Computed values

formula	symmetry	case	method	remark	result	observed
SnLa	Pm-3m, no. 221	-	r2SCAN meta-GGA	-	density of states within about 0.2 eV of the Fermi energy 1.293 states/eV per atom; ⟨vF⟩ 4.019 10⁵ m/s	-
GaNi2W	P4/mmm, no. 123	-	DFT-LDA	-	density of states within about 0.2 eV of the Fermi energy 0.806 states/eV per atom; ⟨vF⟩ 4.042 10⁵ m/s	-
MoTiNbS6	P3m1, no. 156	-	vdW-DF-C09	doubtful: the average over energy may be far from the value at the Fermi level itself, and can even change the other way	density of states within about 0.2 eV of the Fermi energy 0.460 states/eV per atom	-
V5Te2	I4/mmm, no. 139	-	rev-vdW-DF2	-	density of states within about 0.2 eV of the Fermi energy 1.010 states/eV per atom	-
ordered IrGa0.2Al0.8	P4/mmm, no. 123	-	DFT-LDA	-	density of states within about 0.2 eV of the Fermi energy 0.361 states/eV per atom	-
In5CoY	P4/mmm, no. 123	-	rSCAN	-	density of states within about 0.2 eV of the Fermi energy 0.328 states/eV per atom	-
NbIr2Al	Fm-3m	-	SCAN	-	density of states within about 0.2 eV of the Fermi energy 1.299 states/eV per atom; ⟨vF⟩ 2.541 10⁵ m/s	-
PbGe4	R-3m, no. 166	-	TASK	-	density of states within about 0.2 eV of the Fermi energy 0.261 states/eV per atom	-
Al3NiPt2Hf3	P-62m, no. 189	+2.4% uniaxial deformation along [0001], cell otherwise fixed	MS-PBEl	-	density of states within about 0.2 eV of the Fermi energy 0.373 states/eV per atom; E(ε) − E(0) 5.794 meV per atom; axial stress under uniaxial loading (tensile positive) 4.013 GPa	-
NbS2	R-3m	-	SCAN+rVV10	-	density of states within about 0.2 eV of the Fermi energy 0.609 states/eV per atom; ⟨vF⟩ 4.416 10⁵ m/s	-
Au5PtPdFe	Pmm2, no. 25	-	r2SCAN meta-GGA	not the ground state	density of states within about 0.2 eV of the Fermi energy 0.486 states/eV per atom; spin polarization ratio near the Fermi energy -35.63 %; largest local spin magnetic moment μ_spin 3.474 μ_B	-
V2O	P-3m1, no. 164	-	mBEEF	-	density of states within about 0.2 eV of the Fermi energy 0.660 states/eV per atom; ⟨vF⟩ 2.521 10⁵ m/s	-
NiCu6Zn	P4/mmm	+1.5% biaxial strain in the (001) plane	DFT-LDA	-	density of states within about 0.2 eV of the Fermi energy 0.347 states/eV per atom	-
NiRhTe	F-43m	-	DFT (PBEsol)	-	density of states within about 0.2 eV of the Fermi energy 1.052 states/eV per atom; ⟨vF⟩ 3.902 10⁵ m/s; C11 147.6 GPa; C12 152.7 GPa; C44 -6.52 GPa	-
vanadium diselenide	P42/mnm, no. 136	-	r2SCAN meta-GGA	doubtful: it relaxed to a cell whose proportions differ from the given one's by over 8%	density of states within about 0.2 eV of the Fermi energy 0.589 states/eV per atom; spin polarization ratio near the Fermi energy 83.07 %; C11 85.37 GPa; C12 95.07 GPa; C13 51.74 GPa; C33 120.5 GPa	-
Pb3PtBa	I4mm, no. 107	-	vdW-DF-C09	doubtful	density of states within about 0.2 eV of the Fermi energy 0.367 states/eV per atom	-
In2AuNi2	P3m1, no. 156	-	MVS	-	density of states within about 0.2 eV of the Fermi energy 0.514 states/eV per atom	-
PdPbI6	R-3m	+1.5% biaxial strain in the (0001) plane	HSE06 hybrid DFT	doubtful: the k-mesh, or the interpolation on it, may be too coarse	density of states within about 0.2 eV of the Fermi energy 0.106 states/eV per atom	-
Ni5IrTaTi	Pmm2, no. 25	under biaxial strain of -1.5% in the (010) plane	mBEEF	doubtful: the average over energy may be far from the value at the Fermi level itself, and can even change the other way	density of states within about 0.2 eV of the Fermi energy 0.323 states/eV per atom	-
Zr4RhCu	Cmmm	-	DFT-LDA	-	density of states within about 0.2 eV of the Fermi energy 0.585 states/eV per atom	-
Mn2CaP2	I4/mmm, no. 139	under biaxial strain of -0.5% in the (001) plane	DFT (PBEsol)	-	density of states within about 0.2 eV of the Fermi energy 0.708 states/eV per atom; spin polarization ratio near the Fermi energy -38.69 %; largest local spin magnetic moment μ_spin 1.094 μ_B; magnetocrystalline anisotropy energy (positive for an easy axis) 0.054 meV per atom; MAE per unit volume (positive for easy-axis anisotropy) 0.602 MJ/m³; μ_orb of the most magnetic element 0.011 μ_B	Mn2CaP2 (P-3m1): ordered moment = 4.2 μB (for Mn, give or take 0.5, at a low temperature, by neutron diffraction, on a single crystal)
V2Pd3	I4/mmm	-3% uniaxial strain along [110]	BLYP	-	density of states within about 0.2 eV of the Fermi energy 1.041 states/eV per atom	-
ruthenium monosilicide	Fm-3m, no. 225	-	r2SCAN meta-GGA	-	density of states within about 0.2 eV of the Fermi energy 0.357 states/eV per atom; E − E(P4/nmm) 543.0 meV per atom	-
GaAuCu2Se4	I-42m, no. 121	-	DFT (PBEsol)	doubtful: the average over energy may be far from the value at the Fermi level itself, and can even change the other way	density of states within about 0.2 eV of the Fermi energy 0.602 states/eV per atom	-